PBEsol gives In3SbSe2 [I4/mmm] an average DOS within approximately ±0.2 eV of the Fermi level of 0.332 states/eV per atom, a Voigt–Reuss–Hill shear modulus of 25.64 GPa, an aggregate Young's modulus Y (VRH) of 67.04 GPa, an elastic constant C11 of 87.69 GPa, an elastic constant C12 of 51.38 GPa and an elastic constant C13 of 28.30 GPa. r2SCAN gives ScS2 [C2/m] an atomic volume of 20 Å^3/atom. HSE06 gives pyrite-type SnO2 [Pa-3] (-0.5% axial strain in the [111] direction) a lattice constant a of 5.083 Å, a mass per unit volume of 7.623 g/cm³, a nearest-neighbor distance averaged over all atoms of 2.073 Å, a shortest center-to-vertex distance in the Sn coordination polyhedron of 2.070 Å, a maximum first-shell Sn–neighbour separation r_max of 2.080 Å and an average transverse strain of 0.139 %. As measured, unstrained SnO2 (P42/mnm) has a density of 7 g/cm³ (288 to 298 K). rVV10 predicts that ordered NaGaS1.5Se0.5 [P3m1] (pressure: 3 GPa) has an atomic volume of 23 Å^3/atom. HSE06 predicts that LuTl2InCl6 (lutetium thallium indium chloride) [R3] has a calculated lowest direct bandgap of 4.454 eV, a hole effective mass mh* harmonically averaged over directions of 1.014 m_e, a Voigt–Reuss–Hill shear modulus of 3.94 GPa, an aggregate Young's modulus Y (VRH) of 10.85 GPa, an elastic constant C11 of 24.26 GPa and an elastic constant C12 of 17.61 GPa. LDA predicts that LiInTe2 (lithium indium telluride) [P-3m1] (remark: without LO-TO splitting) has a highest phonon wavenumber at q = 0 (without LO–TO splitting) of 255 cm^-1. SCAN+rVV10 predicts that the Pd-Ag-Ga compound Pd2AgGa [P4/mmm] has an average DOS within approximately ±0.2 eV of the Fermi level of 0.276 states/eV per atom and a mean carrier speed at the Fermi energy of 9.113 10⁵ m/s. LAK predicts that alpha-Ta (uniaxial ε_[001] = +2%, ε⊥ = 0) has a bulk resistivity × MFP, basal plane of 4.895 10⁻¹⁶ Ω m², a ρλ along the c-axis of 5.179 10⁻¹⁶ Ω m², an E_strain of 5.659 meV per atom and a uniaxial stress (tension positive) of 4.878 GPa. PET-OMAD-S (machine-learned potential) predicts that Li3Sr3P2Sb [P-62m] has an atomic volume of 23 Å^3/atom. PET-OMAD-S (machine-learned potential) predicts that the Rh-Sn compound RhSn2 [I4/mcm] has an atomic volume of 19 Å^3/atom. In the lab, RhSn2 (I4/mcm) shows a volume of 19.37 Å³/atom (diffraction). LDA gives BeS (beryllium sulfide) [P4/nmm] a maximum phonon frequency at Γ (simulation cell) of 698.4 cm^-1. MS-PBEl gives the Sc-Al-In compound ScAlIn [F-43m] an average DOS within approximately ±0.2 eV of the Fermi level of 0.656 states/eV per atom and a mean carrier speed at the Fermi energy of 4.450 10⁵ m/s.